Crystal & Space group & Case & Method & Remark & Result & measured \\
\hline
ZnO (wurtzite), Ga content 8.33% of cation sites, compensating cation vacancies 4.17% of cation sites & - & stress-free, one quasi-random Zn42Ga4O48 cell & HSE06 & not checked against measurements & lattice parameter a 3.251 Å; c-axis lattice constant 5.202 Å & - \\
zinc-blende-type GaN alloyed with Zn and Hf at cation fractions of 12.5% and 12.5%, respectively & - & stress-free, one quasi-random Ga36Zn6Hf6N48 cell & PBEsol & not checked against measurements & lattice parameter a 4.561 Å & - \\
L12 LaPd3 & - & - & PBEsol & - & lattice parameter a 4.151 Å & a = 4.226 Å (295 K) \\
Lu-doped rocksalt Al0.75Sc0.25N with 8.33% of the cation sites substituted & - & stress-free, one quasi-random Al32Sc12Lu4N48 cell & r2SCAN & not checked against measurements & lattice parameter a 4.246 Å & - \\
zinc blende GaN doped with 16.7% In on the cation sites & - & stress-free, one quasi-random Ga40In8N48 cell & r2SCAN+rVV10 & not checked against measurements & lattice parameter a 4.570 Å & - \\
ScNi4As2 & P42/mnm, #136 & - & r2SCAN & - & lattice parameter a 7.049 Å; c lattice constant 3.707 Å & - \\
AlN, layered hexagonal, buckling suppressed by constraint, In dopant on 50% of cation sites & - & stress-free, one quasi-random Al24In24N48 cell & r2SCAN+rVV10 & not checked against measurements & lattice parameter a 3.501 Å; c-axis lattice constant 4.611 Å & - \\
wurtzite GaN with 33.3% Gd on the cation sublattice & - & (0001) film at -2% biaxial strain, one quasi-random Ga32Gd16N48 cell & r2SCAN+rVV10 & not checked against measurements & lattice parameter a 3.336 Å; c-axis lattice constant 5.465 Å & - \\
SrCd2Ge2 & I4/mmm, #139 & - & r2SCAN & - & lattice parameter a 4.536 Å; c lattice constant 11.626 Å & a = 4.56, c = 11.63 Å (ThCr2Si2 type, X-ray diffraction) \\
zinc blende AlN doped with 25% Lu on the cation sites & - & stress-free, one quasi-random Al36Lu12N48 cell & PBEsol & not checked against measurements & lattice parameter a 4.551 Å & - \\
polar orthorhombic ZrO2 (space group 29) with cation-site La at 6.25% and compensating O vacancies on 1.56% of the O sublattice & - & (111) film at +2% biaxial strain, one quasi-random Zr30La2O63 cell & r2SCAN+rVV10 & not checked against measurements & lattice parameter a 5.343 Å; lattice constant b 5.129 Å; c-axis lattice constant 5.160 Å & - \\
RuSn2 & I4/mcm, #140 & - & r2SCAN & - & lattice parameter a 6.382 Å; c lattice constant 5.767 Å & a = 6.389, c = 5.693 Å (diffraction) \\
polar orthorhombic (Pca21) Hf0.5Zr0.5O2 with B on 12.5% of the cation sites and compensating vacancies on 3.12% of the O sites & - & stress-free, one quasi-random Hf14Zr14B4O62 cell & PBEsol & not checked against measurements & lattice parameter a 5.223 Å; lattice constant b 5.098 Å; c-axis lattice constant 5.007 Å & - \\
TiO2:Ta,N (rutile, 1 Ta_Ti + 1 N_O in 16 f.u.) & - & lowest arrangement found, stress-free, space group Cm, the ideal rutile cell's axes a ≤ b & PBEsol & not checked against measurements & lattice parameter a 4.607 Å; lattice parameter b 4.607 Å; c lattice parameter 2.953 Å; volume per f.u. 31.34 Å^3; largest absolute difference between a cell angle and 90° 0.2 degrees & - \\
polar orthorhombic (Pca21) ZrO2 with Ba on 6.25% of the cation sites and compensating vacancies on 3.12% of the O sites & - & (111) film at +2% biaxial strain, one quasi-random Zr30Ba2O62 cell & r2SCAN & not checked against measurements; the polar phase is strongly distorted & lattice parameter a 5.323 Å; lattice constant b 5.125 Å; c-axis lattice constant 5.197 Å & - \\
Au3Cd & Pm-3m & - & RPBE & - & lattice parameter a 4.247 Å & - \\
anatase TiO2:Ca,F (1 Ca replacing Ti, 2 F replacing O, 16-formula-unit cell) & - & lowest arrangement found, stress-free, space group P-4m2, the ideal anatase cell's axes a ≤ b & r2SCAN+rVV10 & not checked against measurements & lattice parameter a 3.781 Å; lattice parameter b 3.781 Å; c lattice parameter 9.867 Å; volume per f.u. 35.27 Å^3 & - \\
wurtzite AlN with Mg on 8.33% of the cation sites and Sn on 8.33% of the cation sites & - & stress-free, one quasi-random Al40Mg4Sn4N48 cell & PBEsol & not checked against measurements & lattice parameter a 3.166 Å; c-axis lattice constant 5.056 Å & - \\
Nb2B3 & Cmcm, #63 & - & RPBE & - & lattice parameter a 3.3285 Å; lattice parameter b 19.6218 Å; c lattice constant 3.1475 Å & - \\
GaN, layered hexagonal, buckling suppressed by constraint, Lu dopant on 8.33% of cation sites & - & clamped to the wurtzite phase's (0001) plane at 0% biaxial strain, one quasi-random Ga44Lu4N48 cell & LDA & not checked against measurements & lattice parameter a 3.195 Å; c-axis lattice constant 5.018 Å & - \\
wurtzite Al0.75Sc0.25N with Si on 6.25% of the cation sites and compensating vacancies on 2.08% of the cation sites & - & stress-free, one quasi-random Al32Sc12Si3N48 cell & PBEsol & not checked against measurements & lattice parameter a 3.218 Å; c-axis lattice constant 4.986 Å & - \\
Cu2ScAl & Fm-3m, #225 & - & PBEsol & - & lattice parameter a 6.1273 Å & a = 6.199 Å \\
AlN, layered hexagonal, buckling suppressed by constraint, La dopant on 8.33% of cation sites & - & clamped to the wurtzite phase's (0001) plane at +2% biaxial strain, one quasi-random Al44La4N48 cell & PBEsol & not checked against measurements & lattice parameter a 3.250 Å; c-axis lattice constant 4.527 Å & - \\
La–Al co-doped polar o-phase ZrO2 (Pca2_1) with La on 6.25% and Al on 6.25% of cation sites, compensated by vacancies on 3.12% of O sites & - & stress-free, one quasi-random Zr28La2Al2O62 cell & r2SCAN & not checked against measurements; the polar phase is strongly distorted & lattice parameter a 5.296 Å; lattice constant b 5.110 Å; c-axis lattice constant 5.136 Å & - \\
zinc blende Ga0.75Sc0.25N doped with 8.33% Y on the cation sites & - & stress-free, one quasi-random Ga32Sc12Y4N48 cell & PBEsol & not checked against measurements & lattice parameter a 4.645 Å & - \\
wurtzite AlN with 16.7% Y on the cation sublattice & - & (0001) film at -1% biaxial strain, one quasi-random Al40Y8N48 cell & PBEsol & not checked against measurements & lattice parameter a 3.198 Å; c-axis lattice constant 5.116 Å & - \\
C11b Zr2Pd & - & - & r2SCAN & - & lattice parameter a 3.333 Å; c lattice constant 10.817 Å & a = 3.299, c = 10.88 Å (C11b) \\
zinc blende Al0.75Sc0.25N with Zn on 18.8% of the cation sites and compensating vacancies on 6.25% of the N sites & - & stress-free, one quasi-random Al27Sc12Zn9N45 cell & LDA & not checked against measurements & lattice parameter a 4.499 Å & - \\
zinc-blende phase of AlN in which zinc substitution for 6.25% of the cations is compensated by vacancies on 2.08% of the nitrogen sublattice & - & stress-free, one quasi-random Al45Zn3N47 cell & LDA & not checked against measurements & lattice parameter a 4.361 Å & - \\
Sr-doped, O-deficient anatase TiO2 (1 Sr_Ti + 1 V_O in 12 f.u.) & - & lowest arrangement found, stress-free, space group P1, the ideal anatase cell's axes a ≤ b & r2SCAN+rVV10 & not checked against measurements; the anatase cell is partly reconstructed & lattice parameter a 3.499 Å; lattice parameter b 3.708 Å; c lattice parameter 10.808 Å; volume per f.u. 35.01 Å^3; largest absolute difference between a cell angle and 90° 3.1 degrees & - \\
wurtzite Al0.67Sc0.33N with Ca on 2.08% of the cation sites and Si on 2.08% of the cation sites & - & stress-free, one quasi-random Al30Sc16SiCaN48 cell & PBEsol & not checked against measurements & lattice parameter a 3.276 Å; c-axis lattice constant 4.989 Å & - \\
CoPtO2 & R-3m & - & PBEsol & - & lattice parameter a (hexagonal setting) 2.809 Å; lattice parameter c (hexagonal setting) 17.701 Å & - \\